compound; space group; case; functional; remark; result; measured
ScLiF4; R-3m; -; GGA-PBE; -; volume 11.5 Å³ per atom; -
TaS2; -; sheet, +1% biaxial strain in its plane; WC; -; workfunction 5.08 eV; -
Co1 Cu1 Mn2 Sb2; P-4m2, tetragonal; -1.5% equibiaxial strain in (100); GGA-PBEsol; -; "lattice constant c 5.836 Å; mass density 7.990 g/cm3; ⟨dNN⟩ 2.497 Å; shortest Co nearest-neighbour distance 2.475 Å; longest center-to-vertex distance in the Co coordination polyhedron 2.515 Å; strain along the (100) plane normal 1.331 %"; -
Pb3 S5 Sn1 Zn1; I4mm, tetragonal; under an applied pressure of 2 GPa; CHGNet 0.3.0 (machine-learned potential); -; volume 23.9 Å³ per atom; -
Ga3 P2 Sb1; I-4m2, tetragonal; -; PET-OMat-S (machine-learned potential); -; "elastic stiffness coefficient c44 47.12 GPa; νH 0.246; Vickers hardness (empirical model) 5.672 GPa; polycrystalline P-wave velocity 4.935 km s⁻¹; transverse wave speed cT in a polycrystalline solid 2.862 km s⁻¹; ΘD (elastic) 329.2 K"; -
Cd1 Mg6 O8 Zn1; P2/m, monoclinic; +0.5% equibiaxial strain in (010); r²SCAN; -; volume 9.9 Å³ per atom; -
Al3 B5 P8; P3m1, trigonal; -; optB88-vdW; -; theoretical VBM–CBM gap 0.00 eV; -
Pd; Fm-3m; -; r²SCAN; -; volume 14.9 Å³ per atom; volume 14.75 Å³/atom (diffraction)
Bi2Sb4Se3Te6; -; sheet, +2% biaxial strain in its plane; r²SCAN; -; valence band maximum below the vacuum level 5.40 eV; -
MgMn2S4; Fd-3m; -; HSE03; doubtful: the run may have ended in a false, metastable or unconverged electronic or spin state; magnetic moment 0.57 Bohr magnetons per atom; -
rock-salt NaBr; Fm-3m, cubic; under an applied pressure of 2 GPa; GGA-PBE; -; theoretical VBM–CBM gap 4.31 eV; NaBr (rock-salt, Fm-3m) at ambient pressure: band gap 7.5 eV (approximate)
Cu2CdSiO4; P-3m1; -; MACE-MPA-0 (machine-learned potential); -; "Voigt–Reuss–Hill shear modulus 30.52 GPa; VRH-averaged elastic modulus E 84.05 GPa; elastic stiffness coefficient c11 121.7 GPa; elastic stiffness coefficient c12 75.06 GPa; elastic stiffness coefficient c13 108.9 GPa; elastic stiffness coefficient c33 340.1 GPa"; -